According to HSE06, pyrope (Mg3Al2Si3O12) has a calculated VBM–CBM gap of 7.06 eV. In the lab, Mg3Al2Si3O12 (Ia-3d) shows a band gap of 8.7 eV (pyrope, 300 K, normal-incidence specular reflectance).
At the HSE06 level, Mg3Zn2As4 (space group C2/m, No. 12) shows a calculated VBM–CBM gap of 0.00 eV.
At the r2SCAN+U level, BaSr2FeO5 (space group Immm) shows a calculated VBM–CBM gap of 0.00 eV.
According to HSE06, Tl6RuO6 (space group R-3, No. 148) has a calculated VBM–CBM gap of 0.00 eV.
At the r²SCAN level, Y5NiS4 (space group C2/m, No. 12) shows a calculated VBM–CBM gap of 0.00 eV.
At the r²SCAN level, RaPdPoO6 (space group P312) shows a calculated VBM–CBM gap of 1.83 eV.
At the r²SCAN level, Sr2CaMg9 (space group R-3m, No. 166) shows a calculated VBM–CBM gap of 0.00 eV.
According to HSE06, C8H16F4O2Te (space group P-1, No. 2) has a calculated VBM–CBM gap of 5.82 eV.
At the HSE06 level, Bi3AlS6 (space group Cmc21, No. 36) shows a calculated VBM–CBM gap of 2.23 eV.
According to HSE06, zinc indium telluride (ZnIn2Te4) (space group P-42m, No. 111) has a calculated VBM–CBM gap of 1.53 eV. In experiments on ZnIn2Te4 (phase not stated), the band gap is 1.35 eV (300 K, indirect, unpolarized, reflection).
At the HSE06 level, CsInVCl6 (space group P312) shows a calculated VBM–CBM gap of 2.95 eV.
At the HSE06 level, silver hexafluorosilicate (Ag2SiF6) (space group C2/m, No. 12) shows a calculated VBM–CBM gap of 4.56 eV.
At the HSE06 level, LiHgPaCl6 (space group P-31c, No. 163) shows a calculated VBM–CBM gap of 2.02 eV.
According to HSE06, C10H8N2OS2 (space group P-1, No. 2) has a calculated VBM–CBM gap of 3.38 eV.
At the HSE06 level, Cs6H3Br2Cl (space group C2/m, No. 12) shows a calculated VBM–CBM gap of 4.09 eV.
According to HSE06, NaCuHfS3 (space group Cmcm, No. 63) has a calculated VBM–CBM gap of 1.58 eV. Measurements on NaCuHfS3 (Pnma) find a band gap of 1.5 eV (powder, diffuse reflectance).